Calculated properties

According to DFT-r2SCAN, rhombohedral KPtF<sub>6</sub> (potassium hexafluoroplatinate(V)) in R-3 has a logarithmic volume derivative of the magnetic moment of 0.01 and a bulk modulus under hydrostatic loading of 21.6 GPa.
According to DFT-r2SCAN, Heusler FeCo<sub>2</sub>Si has a logarithmic volume derivative of the magnetic moment of 0.31 and a bulk modulus under hydrostatic loading of 227 GPa.
At the DFT-r2SCAN level, Zr6VSb2 in P-62m shows a logarithmic volume derivative of the magnetic moment of 7.11 and a bulk modulus under hydrostatic loading of 101 GPa.
According to DFT-r2SCAN, BaMgIrAl2 in P4/mmm has a logarithmic volume derivative of the magnetic moment of 3.47 and a bulk modulus under hydrostatic loading of 70.9 GPa.
At the DFT-r2SCAN level, FeIr3Zn2 in Cmmm shows a logarithmic volume derivative of the magnetic moment of 0.59 and a bulk modulus under hydrostatic loading of 240 GPa.
At the DFT-r2SCAN level, tetragonal CuNi<sub>2</sub>Cr in P4/mmm shows a logarithmic volume derivative of the magnetic moment of 1.70 and a bulk modulus under hydrostatic loading of 177 GPa.
At the DFT-r2SCAN level, tetragonal Ru<sub>5</sub>MgSc<sub>4</sub> in P4/mmm shows a logarithmic volume derivative of the magnetic moment of 5.85 and a bulk modulus under hydrostatic loading of 145 GPa.
At the DFT-r2SCAN level, Co4Ni8Pt in C2/m shows a logarithmic volume derivative of the magnetic moment of 0.49 and a bulk modulus under hydrostatic loading of 218 GPa.
At the DFT-r2SCAN level, tetragonal Sn<sub>2</sub>Ta<sub>5</sub>Ti in P-4m2 shows a logarithmic volume derivative of the magnetic moment of 8.03 and a bulk modulus under hydrostatic loading of 174 GPa.
At the r2SCAN+U level, trigonal IrFeBa<sub>2</sub>O<sub>6</sub> in P-3m1 shows a logarithmic volume derivative of the magnetic moment of 0.11 and a bulk modulus under hydrostatic loading of 142 GPa.
According to DFT-r2SCAN, cubic NbTaTi<sub>2</sub> in F-43m has a logarithmic volume derivative of the magnetic moment of 1.75 and a bulk modulus under hydrostatic loading of 142 GPa.
According to DFT-r2SCAN, L12 InLa<sub>3</sub> in Pm-3m has a logarithmic volume derivative of the magnetic moment of 8.07 and a bulk modulus under hydrostatic loading of 36.3 GPa.
At the r2SCAN+rVV10 level, monoclinic BiBa<sub>8</sub>P<sub>4</sub> in C2/m shows a logarithmic volume derivative of the magnetic moment of -1.05 and a bulk modulus under hydrostatic loading of 17.0 GPa.
At the DFT-r2SCAN level, inverse Heusler GaRhMn<sub>2</sub> in F-43m shows a logarithmic volume derivative of the magnetic moment of 0.67 and a bulk modulus under hydrostatic loading of 132 GPa.
At the DFT-r2SCAN level, tetragonal Pd<sub>6</sub>CrTi in P4/mmm shows a logarithmic volume derivative of the magnetic moment of 0.60 and a bulk modulus under hydrostatic loading of 175 GPa.
At the DFT-r2SCAN level, monoclinic CoSi (cobalt monosilicide) in C2/m shows a logarithmic volume derivative of the magnetic moment of 2.87 and a bulk modulus under hydrostatic loading of 228 GPa. Measurements on CoSi (P213) find a bulk modulus of 207 GPa.
According to DFT-r2SCAN, monoclinic Fe<sub>2</sub>Sr<sub>2</sub>Ge<sub>2</sub>N in C2/m has a logarithmic volume derivative of the magnetic moment of 0.38 and a bulk modulus under hydrostatic loading of 52.7 GPa.
According to DFT-r2SCAN, tetragonal Ga<sub>3</sub>ZnCo<sub>4</sub> in P4/mmm has a logarithmic volume derivative of the magnetic moment of 4.09 and a bulk modulus under hydrostatic loading of 155 GPa.
According to DFT-r2SCAN, trigonal RuAlInO<sub>6</sub> in P-31c has a logarithmic volume derivative of the magnetic moment of 0.06 and a bulk modulus under hydrostatic loading of 177 GPa.
According to DFT-r2SCAN, PtGaCrO6 in P42nm has a logarithmic volume derivative of the magnetic moment of 1.68 and a bulk modulus under hydrostatic loading of 240 GPa.
At the DFT-r2SCAN level, hexagonal AlFe<sub>3</sub>Ta<sub>2</sub> in P6<sub>3</sub>/mmc shows a logarithmic volume derivative of the magnetic moment of 1.76 and a bulk modulus under hydrostatic loading of 188 GPa.
According to DFT-r2SCAN, monoclinic Cu<sub>2</sub>PtRh in C2/m has a logarithmic volume derivative of the magnetic moment of 17.1 and a bulk modulus under hydrostatic loading of 214 GPa.
At the DFT-r2SCAN level, orthorhombic CuPtZr<sub>2</sub> in Amm2 shows a logarithmic volume derivative of the magnetic moment of 1.59 and a bulk modulus under hydrostatic loading of 150 GPa.
According to DFT-r2SCAN, D88 pentavanadium trisilicide has a logarithmic volume derivative of the magnetic moment of 4.58 and a bulk modulus under hydrostatic loading of 178 GPa.